orthorhombic BCu2GaSe4 [Ama2]
functional: r2SCAN
atomic volume: 19.4 Å³ per atom

Rh2PdPtO4 [P2/m]
functional: PBEsol
atomic volume: 11.7 Å³ per atom

rhombohedral HKS [R3m]
functional: mBEEF
atomic volume: 24.0 Å³ per atom

tetragonal Ca-Mg-Cu compound CaMg2Cu2 [I4/mmm]
functional: r2SCAN
atomic volume: 20.4 Å³ per atom

monoclinic ordered SrSnSe0.5S1.5 [Cm]
functional: HSE06
atomic volume: 27.5 Å³ per atom

orthorhombic TaMo2Si4 (tantalum molybdenum silicide) [Amm2]
functional: MACE-MPA-0 (machine-learned potential)
atomic volume: 14.2 Å³ per atom

orthorhombic ordered Sr1.5Ca0.5Au3Ag [F222]
functional: PBEsol
atomic volume: 24.0 Å³ per atom

TaVSi [P4/nmm]
functional: r2SCAN+SOC
atomic volume: 14.5 Å³ per atom

PuSb [Fm-3m]
functional: PBEsol
atomic volume: 29.2 Å³ per atom
lab value: volume 30.15 Å³/atom (diffraction)

orthorhombic CF3La3O9Si2 [Amm2]
functional: r2SCAN
atomic volume: 13.2 Å³ per atom

cubic AtK [Fm-3m]
functional: TM
atomic volume: 45.9 Å³ per atom

moncheite (PtTe2)
functional: SG4
atomic volume: 23.8 Å³ per atom
lab value: volume 24.43 Å³/atom (diffraction)

orthorhombic Hf-Zn-Al compound Hf5Zn2Al [Fmmm]
functional: r2SCAN+rVV10
atomic volume: 18.8 Å³ per atom

tetragonal LiCuGa2Se4 (lithium copper gallium selenide) [I-42m]
functional: PBEsol+D3
atomic volume: 21.7 Å³ per atom

rhombohedral BaBi3LiO12Sr3 [R-3m]
functional: MACE-MPA-0+D3(BJ) (machine-learned potential)
atomic volume: 14.9 Å³ per atom

tetragonal Ti2FePtSb2 (titanium iron platinum antimonide) [I-42d]
functional: PBEsol
atomic volume: 18.0 Å³ per atom

TiCuAl2 [R-3m]
functional: EAM (force field)
atomic volume: 15.9 Å³ per atom

tetragonal Ni5Se2Si [I4/mmm]
functional: rVV10
atomic volume: 14.6 Å³ per atom

Ti2Ru3BiSb [Cm]
functional: r2SCAN
atomic volume: 17.3 Å³ per atom

cubic Mg-Ru-Ni-Ga compound MgRuNiGa [F-43m]
functional: r2SCAN+rVV10
atomic volume: 13.1 Å³ per atom

tetragonal Br2Cl4Rb2Ti [I4/mmm]
functional: r2SCAN
atomic volume: 29.4 Å³ per atom

V3Al [Cmmm]
functional: PBEsol
atomic volume: 13.5 Å³ per atom

monoclinic Ti3MoN2 (titanium molybdenum nitride) [C2/m]
functional: PBEsol
atomic volume: 12.1 Å³ per atom

tetragonal Mn-Ni compound MnNi3 [I4/mmm]
functional: MEAM (force field)
atomic volume: 11.3 Å³ per atom
lab value: MnNi3 (Pm-3m): volume 11.60 Å³/atom (diffraction)

monoclinic Co2Fe2Ni2PdPt [P2/m]
functional: PET-OMat-S (machine-learned potential)
atomic volume: 12.4 Å³ per atom

tetragonal Ga2Se2Te [I41md]
functional: r2SCAN
atomic volume: 29.1 Å³ per atom
lab value: volume 28.26 Å³/atom (diffraction)

monoclinic ordered MgSe0.4S0.4Te0.2 [Cm]
functional: PBEsol
atomic volume: 20.2 Å³ per atom

monoclinic ordered CdSe0.2S0.4Te0.4 [Cm]
functional: Stillinger-Weber (force field)
atomic volume: 28.8 Å³ per atom

trigonal ordered Sc0.25In0.25Al0.5N [P3m1]
functional: PET-OMat-S (machine-learned potential)
atomic volume: 12.9 Å³ per atom

monoclinic ordered HgS0.25Te0.75 [Cm]
functional: PET-OMat-S (machine-learned potential)
atomic volume: 34.4 Å³ per atom

orthorhombic As2SSc3 [Immm]
functional: r2SCAN
atomic volume: 19.6 Å³ per atom

orthorhombic Cs-Sn-Bi compound CsSnBi [Cmc21]
functional: PET-OMat-S+D3(BJ) (machine-learned potential)
atomic volume: 43.2 Å³ per atom